Simulation summary

With MACE-MPA-0 (machine-learned potential), we obtain for LaBiGeN2O2 (space group P3m1) a cell volume per atom of 18.0 Å^3/atom. Calculations on MoPdNi2Ge2 (space group P4mm) with DFT (PBEsol) yield a cell volume per atom of 13.4 Å^3/atom. With r2SCAN+rVV10, we obtain for Sn5S2Se8 (space group C2/m) a cell volume per atom of 25.8 Å^3/atom. In the lab, IrGa (Pm-3m) shows a volume of 13.55 Å³/atom (diffraction). Calculations on CsCl-type IrGa with r2SCAN meta-GGA yield a cell volume per atom of 13.9 Å^3/atom. Calculations on Pd1 Ta4 (space group I4/m) with DFT (PBEsol) yield a cell volume per atom of 17.1 Å^3/atom. With DFT (PBEsol), we obtain for Co1 Ge3 Lu1 (space group I4mm) a cell volume per atom of 16.8 Å^3/atom. Calculations on Ti2Ta5 (space group I4/mmm) with r2SCAN meta-GGA yield a cell volume per atom of 17.9 Å^3/atom. Measurements on CB4Cl6O (R3m) at ambient pressure find a volume of 22.69 Å³/atom (292 K, diffraction). Calculations on CB4Cl6O (space group R3m) (at 1.5 GPa) with HSE06+D3 yield a cell volume per atom of 19.9 Å^3/atom. With rev-vdW-DF2, we obtain for Pt5 S1 Se8 Te1 (space group P3m1) a cell volume per atom of 20.6 Å^3/atom. Measurements on unstrained TeO2 (P212121) find a volume of 15.23 Å³/atom (diffraction). Calculations on gamma-TeO2 (space group P212121) (-1% uniaxial strain along [001]) with PET-MAD-S 1.6 (machine-learned potential) yield a cell volume per atom of 15.6 Å^3/atom. Calculations on Al6 Pb5 (space group R3̄c) with r2SCAN meta-GGA yield a cell volume per atom of 27.0 Å^3/atom. In the lab, Ni3 P1 (I-4) shows a volume of 10.98 Å³/atom (diffraction). Calculations on Ni3 P1 (space group P6₃22) with vdW-DF3-opt2 yield a cell volume per atom of 12.1 Å^3/atom. With r2SCAN+rVV10, we obtain for Se2 Te4 Ti2 Zr1 (space group P3m1) (-0.8% (0001) biaxial strain) a cell volume per atom of 27.5 Å^3/atom. Calculations on ZnIn4Sb4S (space group R3m) with PET-OMat-S (machine-learned potential) yield a cell volume per atom of 33.7 Å^3/atom. Calculations on Hf2 S4 Se2 V1 (space group Cm) with rev-vdW-DF2 yield a cell volume per atom of 21.3 Å^3/atom. When unstrained Si (Fd-3m) is measured, the volume is 20.02 Å³/atom (300 K, diffraction). With optB88-vdW, we obtain for Si (space group Pm3̄m) (+0.75% (001) biaxial strain) (remark: doubtful: the k-mesh, or the interpolation on it, may be too coarse) a cell volume per atom of 17.4 Å^3/atom.